BEEF-vdW gives AuLaSb2 (space group P4/nmm, no. 129) an E_f of -0.75 eV per atom. PET-OMat, Reuss's bound at 300 K, on a structure that the potential relaxed and DFT didn't gives rock-salt KBr (space group Fm-3m, no. 225) a B0 of 12 GPa. As measured, it has a bulk modulus of 15.2 GPa. HSE06+D3 predicts that NaCl-type KI (remark: of the electrons alone, at long wavelengths) has a refraction index of 1.68 and a linear birefringence of 0.000. Experimentally, it has a refractive index of 1.7184 (cubic, at 405 nm). vdW-DF-cx predicts that CuP2 (space group P21/c, no. 14) has an a-axis length of 5.765 Å, a length of lattice vector b of 4.786 Å, a cell parameter along the c axis of 7.471 Å and a beta of 112.82 °. When it is measured, a = 5.8, b = 4.806, c = 7.526 Å (X-ray diffraction, on the paper's own axes).